Calculated properties

Q: What does r2SCAN+rVV10 give for Rb2MgSnF6 (space group Fm-3m, cubic)?
A: The ρ is 4.37 g cm⁻³ and the cohesive energy per atom is 4.32 eV per atom.

Q: What does HSE06 hybrid DFT give for LiAgF4 (space group I4/mcm, tetragonal)?
A: The calculated direct band gap is 3.22 eV.

Task: estimate the r2SCAN meta-GGA result for NaBa4Nb3O12 (space group R3m, rhombohedral).
Answer: magnetization M 0.00 Bohr magnetons per atom

Q: What does HSE06 hybrid DFT give for CsLiZrTe3 (space group Cmcm, orthorhombic)?
A: The calculated electronic band gap is 0.83 eV.

Measurements on MoAlSi (TaSi2 type, P6222) find a linear thermal expansion coefficient of 8.9 10⁻⁶/K (along a, mean up to 800 C, X-ray lattice parameters).
Q: What does DFT (PBEsol) give for MoAlSi (space group Fdd2)?
A: The average linear CTE at 300 K from full quasi-harmonic PBEsol calculations is 7.5 ppm/K and the PBEsol percentage of the other modes' thermal expansion cancelled at 300 K by phonons that stiffen on expansion is 0.0 %.

Q: What does rev-vdW-DF2 give for TlSbS4 (space group P4/nbm)?
A: The atomic volume is 23.7 Å3/atom.

Task: estimate the r2SCAN meta-GGA result for Zr6RuTe2 (space group P-62m, hexagonal) (wavelength: 633, thickness: 10).
Answer: lowest plasma energy ħω_p over all polarisations 2.14 eV, intermediate-to-maximum principal plasma frequency ratio 0.40, reflectance at 633 nm 54 %, Q_LSP (−ε′/ε″) at 633 nm 0.00, CIELAB lightness 79 and a* (redness/greenness) 0.00

Task: estimate the r2SCAN, for the best-conducting or the mean polarisation result for Zr2Au2In (space group P4/mbm, tetragonal) (remark: above a zero of ε1 at 0.72 eV that is too damped to count).
Answer: energy of the lowest-lying plasmon mode for the most conducting or the mean polarization 13.48 eV

Task: estimate the HSE06 hybrid DFT result for K2PtI4 (space group P4/mmm, tetragonal).
Answer: calculated direct band gap 2.31 eV

Q: What does derived from perturbation theory for the dielectric response (r2SCAN) give for Ca2PbSnSe4 (space group Cmmm, orthorhombic)?
A: The refractive index for light polarised along the slowest principal axis is 3.86 and the ⟨Z*⟩(Pb) is 5.28 e.

Experiment gives K2Mo3O10 (C2/c) a density of 3.6 g/cm³ (single crystal, experimental density, direct density measurement).
Task: estimate the r2SCAN+rVV10 result for potassium trimolybdate (K2Mo3O10) (space group C2/c, monoclinic).
Answer: ρ 3.72 g cm⁻³ and cohesive energy per atom 5.44 eV per atom

Task: estimate the HSE06 hybrid DFT result for Li2HgSiSe4 (space group I-42m, tetragonal).
Answer: calculated electronic band gap 2.20 eV

Q: What does r2SCAN meta-GGA give for CaRhHgH (space group P-6m2, hexagonal)?
A: The phonon-limited resistivity at 300 K along the most conductive direction (r2SCAN) is 10.79 μΩ-cm, the ρ_max/ρ_min over crystal directions in r2SCAN is 1.12, the phonon contribution to the resistivity at 77 K (Ziman formula, r2SCAN meta-GGA) is 1.75 μΩ-cm, the temperature coefficient of the phonon-limited resistivity at 300 K is 0.40 % per K, the r2SCAN Drude scattering time τ at 300 K is 18.5 fs and the ħω_p (r²SCAN) is 4.87 eV.

Task: estimate the the Bethe-Salpeter equation (on r2SCAN's bands) result for Y3Sb5O12 (space group I-43m, cubic).
Answer: Eb^BSE (lowest singlet exciton) 0.619 eV, splitting between the lowest singlet and the lowest bright exciton 0.000 meV, offset above S1 of the lowest singlet exciton that is not optically dark 0.000 meV, total oscillator strength per unit volume of the lowest-energy bright exciton 5.04 per nm³, lowest bright exciton oscillator strength for optimally polarised light 5.0 per nm³ and exciton singlet–triplet splitting 184.5 meV

Task: estimate the r2SCAN meta-GGA result for TiNbCN (space group P4/mmm).
Answer: magnetization M 0.00 Bohr magnetons per atom

Q: What does r2SCAN+rVV10 give for beryllium imide (BeNH) (space group P4/nmm, tetragonal)?
A: The magnetization M is 0.00 Bohr magnetons per atom.

Task: estimate the r2SCAN meta-GGA result for potassium lanthanum fluoride (KLaF4) (space group Cm, monoclinic).
Answer: formation energy -4.02 eV per atom

Task: estimate the r2SCAN meta-GGA result for TiSnSb (space group Fddd, orthorhombic).
Answer: hyperbolic bandwidth 0.00 eV, chroma in the L*a*b* color space 2, CIELAB lightness 78, a* (redness/greenness) 0.00, b* 2 and lowest plasma energy ħω_p over all polarisations 2.78 eV

As measured, Sr(ClO2)2 (phase not stated) has a density of 3.23 g/cm³ (298 K).
Q: What does r2SCAN+rVV10 give for Sr(ClO2)2 (space group Ccce)?
A: The ρ is 3.43 g cm⁻³, the formation energy ΔEcp relative to the most competing phases is 278 meV/atom and the cohesive energy per atom is 3.30 eV per atom.

Task: estimate the r2SCAN meta-GGA result for PbTi(BO3)2 (space group R-3, rhombohedral).
Answer: calculated electronic band gap 2.82 eV

Task: estimate the r2SCAN meta-GGA result for BaCaTi2O6 (space group Amm2, orthorhombic).
Answer: optical dielectric constant 4.83, lowest Γ-point optical vibrational wavenumber 93 cm-1, frequency of the highest optical mode at the Γ point (LO–TO splitting included) 823 cm-1 and average frequency of the IR-active modes 211 cm-1

Task: estimate the r2SCAN meta-GGA result for double perovskite K2NaAlH6.
Answer: electron band mass 0.41 m₀

Task: estimate the HSE06 hybrid DFT result for W3P2Se6F6 (space group P321, trigonal).
Answer: calculated electronic band gap 2.08 eV

Q: What does r2SCAN+rVV10 give for lanthanum oxyselenide (La2O2Se) (space group P-3m1, trigonal)?
A: The formation energy is -3.43 eV per atom.

Measurements on ZnP2 (P43212) find a smallest direct gap of 2.46 eV (at an unstated temperature).
Task: estimate the HSE06 hybrid DFT result for zinc diphosphide (ZnP2) (space group Pna2_1, orthorhombic).
Answer: calculated direct band gap 2.55 eV

Q: What does r2SCAN meta-GGA give for PrCo3O6 (space group Cm, monoclinic)?
A: The ρ is 5.99 g cm⁻³ and the formation energy ΔEcp relative to the most competing phases is -1 meV/atom.

Task: estimate the derived from G0W0@r2SCAN (with r2SCAN's spin-orbit coupling added) result for K4CdP2 (space group R-3m, rhombohedral).
Answer: calculated distance of the quasiparticle gap (G₀W₀ with SOC) from 2.3 eV 0.33 eV

Q: What does r2SCAN meta-GGA give for AgLaOS (space group P4/nmm)?
A: The optical dielectric constant is 6.30.

Task: estimate the r2SCAN+rVV10 result for TiGe2O6 (space group P-31m).
Answer: formation energy ΔEcp relative to the most competing phases 65 meV/atom

Task: estimate the r2SCAN meta-GGA result for CsRhPt3P2 (space group P4/nmm).
Answer: atomic volume 20.5 Å3/atom

Q: What does scattering in proportion to the density of states in r2SCAN with spin-orbit coupling give for SrNdON (space group P4/mmm) (temperature: 600, doping: 20)?
A: The thermoelectric power for 10²⁰ electrons/cm³ at 600 K assuming a relaxation time inversely proportional to the density of states is -48 uV/K and the thermopower at p = 10²⁰ cm⁻³ and T = 600 K with a scattering rate proportional to the density of states is 85 uV/K.

Q: What does G0W0@r2SCAN give for Cs4LuSc3O8 (space group P1, triclinic)?
A: The lowest direct Eg^QP (G0W0 from r2SCAN) is 5.73 eV and the lowest direct bandgap relative to the fundamental bandgap (one-shot GW from r2SCAN) is 0.00 eV.